When Zn on Al's site in Ag2Al2SeS3 [C2] is calculated with the study of a defect (r²SCAN, against HSE06's band edges), the defect formation energy E_f (EF at midgap, most favorable chemical potentials) is 0.40 eV.

We ran r²SCAN on Sb3 Y4 [I-43d] (NSP calculation) and found that its V/N is 27.8 Å^3/atom. Measurements on Sb3 Y4 (I-43d) find a volume of 26.47 Å³/atom (diffraction).

We ran RPBE on the (110) facet of Ag1 Pd1 Y2 [Fm-3m] (slab: large) and found that its E_ads(H) from RPBE is -0.62 eV, its E_ads(S) from RPBE is -2.511 eV and its RPBE adsorption energy difference E_ads(H) − E_ads(S) is 1.89 eV.

When the (310) facet of Cu3 K1 S2 [C2/m] is calculated with r²SCAN+rVV10, the γ_surf is 0.55 J/m².

When Ba1 Rh1 Sn1 [P4/nmm] is calculated with r²SCAN (remark: the magnetic order is undecided), the maximum magnetic moment on an individual atom is 0.14 μB, the saturation magnetic polarisation Js is 0.02 T, the modulus of the electron spin polarization P(EF) is 25 % and the energy change from FM to the most stable non-FM ordering is 0.0 meV per magnetic atom.

When the (310) facet of N1 Tl1 Y3 [Pm-3m] is calculated with r²SCAN, the γ_surf is 1.38 J/m².

When the (100) facet of spinel cadmium aluminum selenide is calculated with r²SCAN (remark: may be polar), the γ_surf is 0.63 J/m².

We ran evGW0 on CdAlAsSe [R3m] and found that its computed bandgap is 2.43 eV.

We ran r²SCAN+rVV10 on Hg1 Na2 Si1 Te4 [I-42m] and found that its mass density is 5.58 g/cm³, its formation energy with respect to competing phases is 26 meV atom⁻¹ and its energy of cohesion is 2.75 eV atom⁻¹.

When AuPb [P63/mmc] is calculated with r²SCAN, the formation energy per atom is -0.10 eV atom⁻¹.

We ran r²SCAN+D4 on the (0001) surface of LiSb2Te4 [R-3m] and found that its γ_surf is 0.14 J/m².

When the (111) surface of Ga4SiS4 [Pa-3] is calculated with r²SCAN (remark: may be polar), the γ_surf is 0.80 J/m².

We ran r²SCAN on the (11-20) facet of Pb4 S4 Sn1 Te1 [R3m] (remark: perhaps lowered by a distortion) and found that its γ_surf is 0.37 J/m².

When K2MgZnF6 [P4/mmm] is calculated with r²SCAN, the V/N is 12.9 Å^3/atom.

When In2 Si1 Te1 [I-42d] is calculated with r²SCAN+rVV10, the bulk modulus B0 is 48 GPa.

When As2 Ca1 Zn2 [P-3m1] is calculated with r²SCAN, the V/N is 20.8 Å^3/atom. Experimentally, it has a volume of 21.03 Å³/atom (diffraction).

When the (221) facet of Al1 Gd3 O6 [Cmc2_1] is calculated with r²SCAN+rVV10 (remark: may be polar), the γ_surf is 1.44 J/m².

When NaBiS2 (sodium bismuth sulfide) [R-3m] is calculated with HSE06, the computed minimum direct band gap is 2.22 eV. Experimentally, NaBiS2 (alloy, Fm-3m) has a band gap of 1.4 eV (nanostructure, optical absorption).

When a neutral Ba vacancy in Ba2Y2O5 [Ima2] (Ba-rich) is calculated with r²SCAN, the defect formation energy is 7.80 eV.

When the (0001) facet of Al1 Ge2 Rh2 [P-3m1] is calculated with r²SCAN, the work function φ is 4.81 eV.

When chalcopyrite copper indium sulfide is calculated with r²SCAN, the bulk modulus B0 is 74 GPa. When it is measured, the bulk modulus is 71.1 GPa (chalcopyrite).

We ran r²SCAN on SrNi2Ga2 [Fddd] and found that its mass density is 6.14 g/cm³, its formation energy with respect to competing phases is 30 meV atom⁻¹, its energy of cohesion is 3.76 eV atom⁻¹ and its Fermi-level density of states is 0.52 per eV per atom.

When InN (indium nitride) is calculated with the study of doping limits (r²SCAN, against HSE06's band edges), the n-type doping limit below the conduction band minimum is -2.95 eV, the EF − EV at the p-type doping limit is 0.18 eV and the higher of the two doping limits, each measured into the gap from its band edge is 0.18 eV.

When Mn1 Nd1 O4 [P2_1/c] is calculated with r²SCAN, the shear modulus is 47 GPa and the elastic modulus is 124 GPa.